Calculated properties

formula; symmetry; method; result; experiment
EuInI3; Cmcm; r²SCAN+rVV10; "europium electric field gradient (V_zz) 2.22 ×10²¹ V/m²; quadrupole asymmetry parameter for europium 0.01; magnitude of the Eu quadrupole coupling constant 48.5 MHz; highest Eu NQR frequency 14.6 MHz; indium electric field gradient (V_zz) 3.06 ×10²¹ V/m²; quadrupole asymmetry parameter for indium 0.25"; -
Ag2 Mg1 Y4 Zn1; No. 166; r2SCAN; "lightness (L*) 73; a* 2; yellowness (b*) 4; CIELAB chroma C* 5"; -
B2 Br8 Cs1 K1; No. 147; r²SCAN+rVV10; "average partial charge on cesium by Bader partitioning 0.87 e; average partial charge on potassium by Bader partitioning 0.86 e; average partial charge on boron by Bader partitioning 1.52 e; average partial charge on bromine by Bader partitioning -0.60 e"; -
Ce5 Sn3; No. 140; r2SCAN; average volume per atom 31.3 A^3/atom; volume = 30.68 Å³/atom (diffraction)
Cu2 Ge2 Nd1; No. 139; r2SCAN; "magnitude of the Ge quadrupole coupling constant 31.9 MHz; highest Ge NQR frequency 5.31 MHz"; -
Hf2 In3 Pd4; No. 164; r2SCAN; total DOS at the Fermi energy calculated with SOC 0.50 per eV per atom; -
Ag1 Cu1 N1 Sr2; No. 123; r2SCAN; "Sr 4d PDOS at E_F (states/eV/Sr atom) 0.51; Cu 3d PDOS at E_F (states/eV/Cu atom) 0.11; Ag 4d PDOS at E_F (states/eV/Ag atom) 0.018; N 2p PDOS at E_F (states/eV/N atom) 0.21"; -
C15H14ClCuN3O6; No. 2; r²SCAN+rVV10; calculated minimum direct band gap 1.40 eV; -
Sr3AlSb3; Cmce; r²SCAN+rVV10; ΔE(VB1–VB2) 0.00 eV; -
Li1 Np1 O6 P1; No. 2; r2SCAN; average volume per atom 13.4 A^3/atom; -
Co1 Pt2 Ti1; No. 123; r2SCAN; "lightness (L*) 83; a* 0.00; yellowness (b*) -1; CIELAB chroma C* 1"; -
MgTi2O5; P21; r2SCAN; "average atomic basin volume of magnesium from Bader analysis 4.6 Å³; average atomic basin volume of titanium from Bader analysis 7.1 Å³; average atomic basin volume of oxygen from Bader analysis 14.4 Å³"; -
Ba3 Mg2 Zn4; No. 12; r2SCAN; worst-axis resistivity scaling figure of merit ρ_0 × λ 42.3 ×10⁻¹⁶ Ω m²; -
Cs2Hg3ZnF12; R-3m; HSE06; "magnitude of the largest Hg magnetic moment within atomic spheres 0.20 μB; magnitude of the largest F magnetic moment within atomic spheres 0.12 μB"; -
Os3 Si5 Tb2; No. 128; r2SCAN; "average atomic basin volume of terbium from Bader analysis 15.9 Å³; average atomic basin volume of osmium from Bader analysis 20.7 Å³; average atomic basin volume of silicon from Bader analysis 13.7 Å³"; -
tetragonal strontium zirconate; No. 140; r²SCAN shifted to the HSE06 gap; "real part of the refractive index at 589 nm with the electric field perpendicular to c 2.02; n_c(589 nm) 2.04"; -